At the hybrid DFT (HSE06) level, AlTi2O5 [Cmcm] shows a V/N of 10.9 Å³/atom.
At the DFT (r2SCAN) level, ScHf5Si4 [Amm2] shows a V/N of 18.1 Å³/atom.
According to DFT (r2SCAN), Ti₃Re [Fm3̄m] has a V/N of 16.0 Å³/atom.
According to DFT (r2SCAN), TmPd₂Si [Pnma] has a V/N of 17.0 Å³/atom.
According to DFT (r2SCAN), CsErO2 [P63/mmc] has a V/N of 18.0 Å³/atom.
According to DFT (r2SCAN), ScCrOS₂ [Pnma] has a V/N of 15.5 Å³/atom.
According to r²SCAN+rVV10, PdGeTe₄ [P2/m] has a V/N of 25.5 Å³/atom.
According to r²SCANh, chalcopyrite CaGeN₂ has a V/N of 13.1 Å³/atom.
At the r²SCAN+U level, NiGeTeO₆ [P312] shows a V/N of 10.6 Å³/atom.
According to DFT (r2SCAN), CaHf₃N₄ [Cmmm] has a V/N of 12.1 Å³/atom.
According to optB86b-vdW, C40 vanadium disilicide [P6₄22] has a V/N of 12.7 Å³/atom. Experiment gives it a volume of 12.82 Å³/atom (diffraction).
At the DFT (r2SCAN) level, B2 LuZn [Pm3̄m] shows a V/N of 20.7 Å³/atom. Experimentally, it has a volume of 21.27 Å³/atom (diffraction).
According to r²SCAN+rVV10, beta-cadmium indium selenide [I4̄] has a V/N of 28.6 Å³/atom.
At the DFT (r2SCAN) level, NiGe₂ (nickel digermanide) [Cmce] shows a V/N of 14.8 Å³/atom.
According to r²SCANh, hexagonal ErGaO₃ has a V/N of 11.9 Å³/atom.
At the DFT (r2SCAN) level, Al₅Sb₃Te₃ [Cm] shows a V/N of 30.7 Å³/atom.
At the DFT (r2SCAN) level, Sc₃As₂Se [Pmmn] shows a V/N of 20.5 Å³/atom.
According to DFT (r2SCAN), Ti₃V [Cmcm] has a V/N of 16.9 Å³/atom.
At the DFT (r2SCAN) level, MnFeB₂ [Pmc2₁] shows a V/N of 8.3 Å³/atom.
At the r²SCAN+U level, MgV₂O₅ [Cmcm] shows a V/N of 12.6 Å³/atom.
According to r²SCANh, Ca₄AsCl₅ [C2/m] has a V/N of 28.1 Å³/atom.
At the DFT (r2SCAN) level, Mo₂Si [P3̄1m] shows a V/N of 17.6 Å³/atom.
At the rev-vdW-DF2 level, 1T-titanium(IV) telluride [P3̄m1] shows a V/N of 26.5 Å³/atom. Measurements on it find a volume of 26.76 Å³/atom (diffraction).
At the hybrid DFT (HSE06) level, Er2AlS [Cmcm] shows a V/N of 22.1 Å³/atom.